First-principles data

Ce2BiO2 [I4/mmm, no. 139] by PBEsol+SOC → magnetic moment 0.2 μB/atom
MgCdZn2O4 [I-4m2, no. 119], (001) biaxial strain, ε = +1% by r²SCAN → strain energy 1.369 meV atom⁻¹, mean in-plane stress σ_∥ (positive = tensile) 2.149 GPa
Ta3Nb3Cd3Ag [Amm2, no. 38] by PET-MAD-S 1.6 (machine-learned potential) → G_Hill 50.28 GPa, VRH-averaged elastic modulus E 133.3 GPa, maximum zone-centre phonon frequency ω_max of the modelled cell 189.6 cm^-1, mixing energy relative to Ta6Cd3Ag and Nb6Cd3Ag in the Amm2 structure -5.001 meV atom⁻¹, ν (Hill average) 0.325, longitudinal acoustic velocity (polycrystalline average) 4.152 km/s
MAX-phase Ta2GaC by PBEsol → near-Fermi-level density of states (DOS, window half-width ≈ 0.2 eV) 0.379 states/eV per atom, relative energy vs. the R3m polymorph 0.57 meV atom⁻¹
TiCuAl2 [Fm-3m, no. 225] by r²SCAN → cell volume per atom 15 Å³/atom
SnSi4Ge3C2 [Imm2, no. 44] by HSE06 → ΔE_f 0.3 eV per atom
pyrochlore Lu2V2O7 [Fd-3m, no. 227], uniaxial strain ε = +1.2% along [110] by HSE06 → magnetic moment 0.2 μB/atom [measured: Lu2V2O7 (Fd-3m): net moment 0.176 μB/atom (at 5 K, by magnetisation measurements, on a polycrystal)]
Sr2IrCoSi2 [P-4m2, no. 115] by PBEsol (remark: without LO-TO splitting) → maximum zone-center phonon frequency (no LO-TO splitting) 416 cm^-1
Pt5Ag [P4/mmm] by HSE12 → cell volume per atom 15 Å³/atom
Li2Al2SSe3 [C2, no. 5] by mTASK (remark: doubtful) → harmonic mean of the directional hole effective masses 0.820 m₀
Be4Zn4S5Se3 [P3m1, no. 156] by PBEsol → minimum optical phonon frequency ω_min at the Γ point (imaginary modes negative) 34.61 cm^-1, relative permittivity ε_r (electronic contribution, averaged over directions) 6.082, directionally averaged lattice thermal conductivity κ_L at room temperature 15.95 W/(m K), basal-plane (⊥ c) lattice thermal conductivity at room temperature 19.07 W/(m K), direction-averaged lattice contribution to the thermal conductivity at room temperature with every element isotopically pure 17.44 W/(m K), long-wavelength index of refraction (isotropic average) 2.466
K2Li4LaAcAs4 [C2/m, no. 12], (001) biaxial strain, ε = +0.5% by PBEsol → strain energy 0.259 meV atom⁻¹, mean in-plane stress σ_∥ (positive = tensile) 0.333 GPa
Fe3Ni4Ge [P4/mmm, no. 123], P = 8 GPa by HSE06 (remark: doubtful: the cell isn't fully relaxed; without LO-TO splitting) → maximum zone-center phonon frequency (no LO-TO splitting) 314 cm^-1
ScCo3B2 [P6/mmm, no. 191] by revTPSS → near-Fermi-level density of states (DOS, window half-width ≈ 0.2 eV) 0.545 states/eV per atom
B4P2AsSb [Pmm2, no. 25] by PBEsol → average electron effective mass 0.30 m₀
Pb3Sn3SeS5 [Cm, no. 8], under biaxial strain of +1.5% in the (100) plane, other dimensions fixed by r²SCAN → minimum optical phonon frequency ω_min at the Γ point (imaginary modes negative) 36.59 cm^-1
RhAuNi2Ge2 [P4mm, no. 99] by LDA → near-Fermi-level density of states (DOS, window half-width ≈ 0.4 eV) 0.267 states/eV per atom
Y3Co2Ga [P4/mmm, no. 123], (001) biaxial strain, ε = -1.5% by SevenNet-l3i5 (machine-learned potential) → minimum optical phonon frequency ω_min at the Γ point (imaginary modes negative) 22.96 cm^-1
Y6C3Se2S [C2/m, no. 12], (001) biaxial strain, ε = +1.5% by PET-MAD-S 1.6 (machine-learned potential) (remark: without LO-TO splitting) → maximum zone-center phonon frequency (no LO-TO splitting) 448 cm^-1
Rb2HgF5 [P4/mmm, no. 123] by LDA → minimum optical phonon frequency ω_min at the Γ point (imaginary modes negative) 49.38 cm^-1
SrIrCuZn [R3m, no. 160] by r²SCAN → ΔE_f -0.3 eV per atom
ScZrPd4Ga2 [P-6m2] by r²SCAN → resistivity ρ at 300 K 33 μΩ cm
YMoN3 [Cmcm, no. 63] by HSE06 → cell length a 3.417 Å, b-axis length 13.07 Å, unit-cell edge length c 6.004 Å, density 5.618 g/cc, average nearest-neighbor distance 1.936 Å
ScAl3N4 [Pm, no. 6] by LDA → cell volume per atom 11 Å³/atom